{"formula": "ordered Ga0.5Al0.5Sb", "sg": "P-4m2", "xc": "LDA", "bulk modulus [GPa]": 56}
{"formula": "gold", "sg": "Fm-3m", "xc": "LDA", "bulk modulus [GPa]": 191, "measured": "bulk modulus 166 GPa (298 K)"}
{"formula": "fcc aluminum", "case": "initialized in the R-3m phase", "xc": "PBE", "bulk modulus [GPa]": 79, "measured": "bulk modulus 76.9 GPa (face-centred cubic, literature experiment)"}
{"formula": "CrVHfN3", "sg": "I4mm", "xc": "MACE-MPA-0 (machine-learned potential)", "bulk modulus [GPa]": 216}
{"formula": "Sr5OSe4", "sg": "I4/mmm", "xc": "MACE-MPA-0 (machine-learned potential)", "bulk modulus [GPa]": 47}
{"formula": "zinc-blende SiGe", "sg": "F-43m", "case": "at 4 GPa", "xc": "r²SCAN", "bulk modulus [GPa]": 102}
{"formula": "HfZrGeO6", "sg": "P3m1", "xc": "PBE", "bulk modulus [GPa]": 224}
{"formula": "CoNi2Sn6", "sg": "I4/mmm", "xc": "PBE", "bulk modulus [GPa]": 79}
{"formula": "TaMo5N6", "sg": "C2/m", "xc": "MACE-MPA-0 (machine-learned potential)", "bulk modulus [GPa]": 402}
{"formula": "TiO2", "sg": "Fd-3m", "xc": "rigid-ion Morse (force field)", "bulk modulus [GPa]": 92, "measured": "TiO2 (tetragonal): bulk modulus 210 GPa (single crystal, adiabatic, ultrasonic)"}
{"formula": "Ca2In3As3", "sg": "P4mm", "xc": "PET-OMat-S (machine-learned potential)", "bulk modulus [GPa]": 32}
{"formula": "ordered GaP0.2Sb0.8", "sg": "I-4", "xc": "PET-MAD-S 1.6 (machine-learned potential)", "bulk modulus [GPa]": 53}
{"formula": "iron thiogallate", "sg": "P-42m", "xc": "PET-OMat-S (machine-learned potential)", "remark": "not the ground state", "bulk modulus [GPa]": 48}
{"formula": "zirconium nitride", "sg": "P63/mmc", "xc": "PET-OMat-S (machine-learned potential)", "bulk modulus [GPa]": 230, "measured": "ZrN (Fm-3m): bulk modulus 216 GPa (single crystal, from measured single-crystal elastic constants)"}
{"formula": "NbTa", "sg": "Pm-3m", "xc": "PBE", "bulk modulus [GPa]": 183}
{"formula": "sodium thioantimonate", "sg": "I-43m", "xc": "LDA", "bulk modulus [GPa]": 30}
{"formula": "RuNiAl2", "sg": "P4/mmm", "xc": "MACE-MPA-0 (machine-learned potential)", "bulk modulus [GPa]": 191}
{"formula": "Cs2Ni3ZrF12", "sg": "R-3m", "xc": "PET-OMat-S (machine-learned potential)", "bulk modulus [GPa]": 44}
{"formula": "rocksalt aluminum arsenide", "xc": "PBE", "bulk modulus [GPa]": 83, "measured": "AlAs (F-43m): bulk modulus 74 GPa (X-ray diffraction in a diamond anvil cell)"}
{"formula": "HfSi5C6", "sg": "P3m1", "xc": "SevenNet-0 (machine-learned potential)", "bulk modulus [GPa]": 207}
{"formula": "Gd3CSb", "sg": "Pm-3m", "xc": "PET-OMat-S (machine-learned potential)", "bulk modulus [GPa]": 75}
{"formula": "MoSeTe", "sg": "P-6m2", "xc": "PET-MAD-S 1.6+D3(BJ) (machine-learned potential)", "bulk modulus [GPa]": 38}
{"formula": "InAl2As3", "sg": "P3m1", "case": "same cell size and shape as InAl2Sb3", "xc": "PET-OMAD-S (machine-learned potential)", "bulk modulus [GPa]": 19}
{"formula": "GaN", "sg": "P-6m2", "xc": "optB88-vdW", "bulk modulus [GPa]": 87, "measured": "GaN (hexagonal, P63mc): bulk modulus 188 GPa"}